Shear modulus, by material and method

Al2SiO5 (Pnnm). Calculations give 97 GPa with HSE06, 98 GPa with r²SCAN and 98 GPa with r²SCAN+rVV10. In the lab it is 99.1 GPa (andalusite, single crystal, 298 K, isotropic aggregate value), 99.01 GPa (andalusite, single crystal, 298 K, Hill average from single-crystal elastic constants, Brillouin scattering), 97.7 GPa (andalusite, single crystal, Reuss average from single-crystal constants, Brillouin scattering) and 100.4 GPa (andalusite, single crystal, Voigt average from single-crystal constants, Brillouin scattering).

orthorhombic La2CuO4. Calculations give 67 GPa with r²SCAN+rVV10, 64.8 GPa with r²SCAN and 69 GPa with r²SCAN+U+rVV10. Measurements give 63 GPa (ceramic, corrected to zero porosity) and 62.92 GPa (ceramic, corrected to zero porosity).

MoAlB MAB phase (Cmcm). Calculations give 149 GPa with PBEsol, 157 GPa with r²SCAN+rVV10 and 140.9 GPa with PBE. In the lab it is 151.2 GPa (layered orthorhombic MoAlB, ceramic, 300 K, resonant ultrasound spectroscopy).

strontianite (SrCO3). Calculations give 31.5 GPa with PBE0, 31.3 GPa with HSE06 and 31.9 GPa with PBEsol. In the lab it is 32 GPa (strontianite (aragonite type), single crystal, 298 K, from single-crystal stiffnesses, Brillouin spectroscopy) and 31 GPa (Brillouin scattering).

Os (P63/mmc). Calculations give 311 GPa with PBE0, 262 GPa with PBE and 280 GPa with r²SCAN. Experiment gives 275.2 GPa (single crystal, Hill average of measured single-crystal constants).

α-Ce. Calculations give 43 GPa with r²SCAN. Measurements give 11.2 GPa (at room temperature, by ultrasonic pulse overlap, on a polycrystal).

Al (Fm-3m). Calculations give 34.89 GPa with LDA, 34.64 GPa with PBEsol and 43.92 GPa with r²SCAN. In the lab it is 27 GPa (99.5% pure), 25 GPa (approximate), 26 GPa (fcc) and 26.5 GPa (298 K).

CsCl-type YMg. Calculations give 27 GPa with HSE06, 28 GPa with PBE0 and 22.19 GPa with LDA. Measurements give 26.8 GPa (Voigt average from measured stiffnesses).